| Compound | Symmetry | Case | experiment | Method | Remark | Result |
|---|---|---|---|---|---|---|
| Pb3SnTi2O9 | #123 | - | - | DFT (PBE) | doubtful: it includes the strain energy of another functional's geometry | ΔE_f -1.93 eV/atom |
| kagome LuMn6Sn6 | #191 | under biaxial strain of +2% in the (0001) plane | - | WC | - | net spin moment 1.06 μB/atom |
| K2O6BrCl | R3m | - | - | PET-OMAD-S+D3(BJ) (machine-learned potential) | - | atomic volume 15.7 Å^3/atom |
| Ga3AlN2As2 | P3m1 | - | - | PBE+D3(BJ) | - | mean density of states in a window of roughly ±0.2 eV centred on E_F 0.129 states/eV per atom |
| Ta3Mo2CrN6 | P3m1 | - | - | revPBE | - | calculated energy band gap 0.00 eV |
| ordered Cd0.5Hg0.5Se | #115 | under biaxial strain of -1% in the (001) plane | - | HSE06 hybrid DFT | - | calculated minimum direct band gap 0.552 eV |
| Mg2SnGeO6 | #8 | under biaxial strain of +1.6% in the (100) plane | - | DFT (PBEsol) | - | a-axis lattice constant 12.63 Å; cell length b 3.199 Å; unit-cell parameter c 6.090 Å; volumetric mass density 4.644 g/cm^3; mean NN distance 1.879 Å; min. Ge–1NN distance 1.719 Å |
| HfZr2CN2 | #156 | - | - | PET-OMAD-S (machine-learned potential) | - | VRH shear modulus G 147.9 GPa; modulus of elasticity (Hill average) 366.3 GPa; elastic constant C11 422.6 GPa; elastic constant C12 126.6 GPa; elastic constant C13 153.7 GPa; elastic constant C33 387.2 GPa |
| Mg2CeCu9 | #194 | - | - | r2SCAN+D3(BJ) | doubtful: it includes the strain energy of another functional's geometry | ΔE_f -0.11 eV/atom |
| SnPt2S2Te3Se | - | sheet, +1.2% uniaxial strain along a shortest lattice vector | - | r2SCAN+rVV10 | doubtful | hole effective mass (harmonic mean over directions) 0.850 m0 |
| ordered GaP0.75As0.25 | #115 | - | - | DFT (PBEsol) | - | lowest ω_opt(Γ) (< 0 if imaginary) 72.04 cm^-1 |
| TiCuSn | #186 | - | - | DFT (PBE) | doubtful | mean density of states in a window of roughly ±0.2 eV centred on E_F 0.593 states/eV per atom |
| rutile magnesium fluoride | #136 | - | density = 3.148 g/cm³ (sellaite), a = 4.62 Å (tP6) | DFT (PBEsol) | - | volumetric mass density 3.135 g/cm^3; mean NN distance 1.991 Å; a-axis lattice constant 4.641 Å; unit-cell parameter c 3.064 Å; Mg-site bond length averaged over the 6 nearest neighbours 1.999 Å |
| nickel disilicide (NiSi2) | #139 | - | NiSi2 (Fm-3m): volume = 13.17 Å³/atom (diffraction) | AM05 | - | atomic volume 12.3 Å^3/atom |
| GaAl2As3 | Imm2 | - | - | GFN1-xTB (tight binding) | - | atomic volume 22.4 Å^3/atom |
| cubic lanthanum aluminum oxide | #221 | under biaxial strain of -2% in the (111) plane | - | PET-OMat-S (machine-learned potential) | - | lowest ω_opt(Γ) (< 0 if imaginary) 136.9 cm^-1 |
| ordered Sn0.5Si0.5O2 | #173 | - | - | LDA+U | - | atomic volume 17.7 Å^3/atom |
| NaAg2Br2I | #156 | under biaxial strain of +1% in the (11-20) plane | - | DFT (PBEsol) | - | E_strain 0.555 meV/atom; mean biaxial stress (tension positive) 0.384 GPa |
| Re3B | #63 | pressurized to 3 GPa | - | DFT (PBE) | - | mean density of states in a window of roughly ±0.2 eV centred on E_F 0.552 states/eV per atom |
| InAl11 | #38 | - | - | PET-OMat-S (machine-learned potential) | - | lowest ω_opt(Γ) (< 0 if imaginary) 36.26 cm^-1 |
| rhombohedral germanium monotelluride | - | - | bulk modulus = 36.7 GPa (resonant ultrasound spectroscopy at room temperature) | DFT (PBEsol) | - | B_0 53 GPa |
| Ti3C2Ge | P63/mmc | - | - | PET-OMat-S (machine-learned potential) | - | atomic volume 12.4 Å^3/atom |
| lithium selenogallate (LiGaSe2) | #160 | ordering with Pm symmetry, 50% of pairs unlike | LiGaSe2 (Pna21): density = 4.24 g/cm³ (single crystal, calculated from X-ray cell) | DFT (PBEsol) | - | a-axis lattice constant 4.062 Å; unit-cell parameter c 19.64 Å; volumetric mass density 4.210 g/cm^3; mean NN distance 2.384 Å |
| Au3Cd | Fm-3m | - | Au3Cd (P4/mmm): volume = 17.46 Å³/atom (diffraction) | r2SCAN meta-GGA | - | atomic volume 18.2 Å^3/atom |